r2SCAN run on AlB2-type VB2 [P6/mmm] finished: average DOS within approximately ±0.4 eV of the Fermi level = 0.371 states/eV per atom
HSE06@PBE run on rhombohedral YAlO3(11-20) surface [R-3c], 10.6 Å thick finished: calculated band-gap energy = 5.64 eV
PET-OMAD-S (machine-learned potential) run on rhombohedral ZnSiN2 [R3m] finished: elastic tensor component C44 = 74.80 GPa
PBEsol run on Ag3AsS3 [R3c], neutral S vacancy, 28-atom cell, from the pure elements finished: defect formation enthalpy ΔHf = 1.42 eV
RPBE run on A-type Y2O3 [P-3m1], (11-20) surface, 3.6 Å film finished: ionisation energy = 4.31 eV
HSE06 run on Mo3WTe8, ultrathin sheet (remark: doubtful: the step to a band edge, which was taken from another method's bands, may not hold here) finished: calculated band-gap energy = 1.70 eV
PBEsol run on monoclinic Ga4SnO8 [C2/m], substitutional aluminum on the gallium site (4-fold site), substituted fraction x = 1/8 finished: unit-cell parameter a = 12.11 Å, lattice parameter b = 3.095 Å, lattice parameter c = 9.577 Å, mean dopant–neighbour distance over the 4 closest atoms = 1.784 Å, relative change in mean atomic volume = -0.889 %
RPBE run on orthorhombic MnZnPd2(110) surface [Pmmm], 9.0 Å thick finished: average DOS within approximately ±0.2 eV of the Fermi level = 0.391 states/eV per atom, spin polarization near EF = -18.39 %, largest local magnetic moment (spin contribution) = 4.055 Bohr magnetons
r2SCAN run on monoclinic BaThTe4 [C2/m], substitutional sulfur on the tellurium site (next to 1 Te), substituted fraction x = 1/24 finished: substitutional energy = -0.25 eV
r2SCAN run on rhombohedral ScInO3 [R-3] finished: average volume per atom = 12.2 Å3/atom
PET-OMAD-S (machine-learned potential) run on dyscrasite (Ag3Sb) [Pmm2], substitutional cadmium on the silver site (site 3 of 3), substituted fraction x = 1/24 finished: substitutional energy = -0.09 eV
PBE run on cubic NbC(001) surface, 17.8 Å thick finished: work function = 3.66 eV; vs measured: NbC (Fm-3m): work function = 4.02 eV (298 K)
PBE run on orthorhombic Al2NP [C222], substitutional sulfur on the phosphorus site, 1 in every 8, with +0.8% equibiaxial strain parallel to (110) in the ordered crystal's frame finished: unit-cell parameter a = 4.900 Å, lattice parameter b = 4.993 Å, lattice parameter c = 4.954 Å, mean dopant–neighbour distance over the 4 closest atoms = 2.355 Å, relative change in mean atomic volume = -0.351 %
PBEsol+D3(BJ) run on rhombohedral InSbSTe2 [R3m], ultrathin sheet, 1-layer slab finished: cleavage energy = 0.65 J/m²
PBEsol run on orthorhombic ZrSi2(001) surface [Fddd], 4.5 Å thick (remark: doubtful) finished: average DOS within approximately ±0.2 eV of the Fermi level = 0.823 states/eV per atom
r2SCAN+rVV10 run on stibnite Sb2S3 [Pnma] finished: calculated band-gap energy = 1.44 eV; vs measured: band gap = 1.7 eV (orthorhombic stibnite, single crystal, optical absorption)